First-principles data

AuSiP in P63mc | optB86b-vdW | average volume per atom: 20.3 Å³/atom
sodium magnesium fluoride (NaMgF₃) in R3c | r²SCAN, for one domain at 0 K | magnitude of the longitudinal piezoelectric coefficient d33 along c: 16.1 pC/N
potassium hexafluoroarsenate (KAsF₆) in P-3 | r²SCAN+rVV10 | average volume per atom: 16.5 Å³/atom; vs experiment: KAsF6 (R-3): volume 14.17 Å³/atom (291 K, diffraction)
AgBe2InTe4 in I-4 | PBEsol, harmonic | lowest non-acoustic phonon frequency at Γ using the PBEsol functional (negative values denote imaginary modes): 47 cm⁻¹ | PBEsol maximum zone-center phonon frequency without the nonanalytic term: 466 cm⁻¹ | lowest cell-doubling zone-boundary phonon frequency from PBEsol (imaginary frequencies given as negative): 38 cm⁻¹ | most negative imaginary-mode wavenumber calculated with the PBEsol functional (0 if none): 0 cm⁻¹ | maximum phonon frequency (PBEsol): 470 cm⁻¹ | average phonon frequency (PBEsol): 187 cm⁻¹